Calculated properties

M06-SX gives orthorhombic AgCNS (Pnnm) a computed E_gap of 3.78 eV. Measurements on AgCNS (C2/c) find a band gap of 3.4 eV (powder, nanostructure, diffuse reflectance).
HSE06 predicts that a (001)-oriented film of InSn2 (~7 Å thick) has a computed E_gap of 0.00 eV.
HSE06 gives Au2Ag8In (001) (C2/m) (12.5 Å thick layer) a computed E_gap of 0.00 eV.
PBEsol gives the (101) surface of Pr2BiO2 (I4/mmm) (3.8 Å film) a computed E_gap of 0.00 eV.
LDA predicts that the (110) surface of SrZrPd2 (P4/mmm) (7.2 Å film) has a computed E_gap of 0.00 eV.
HSE12 predicts that the (11-20) surface of MgSnF6 (R-3) (10.6 Å film) has a computed E_gap of 7.87 eV.
PBEsol predicts that a (101)-oriented film of TaRu5Si4 (~9 Å thick, indexed on the ordered crystal's axes, outermost Ru replaced by Co) has a computed E_gap of 0.00 eV.
v2-sregTM predicts that MgYPdAg (110) (F-43m) (21.6 Å thick layer) has a computed E_gap of 0.00 eV.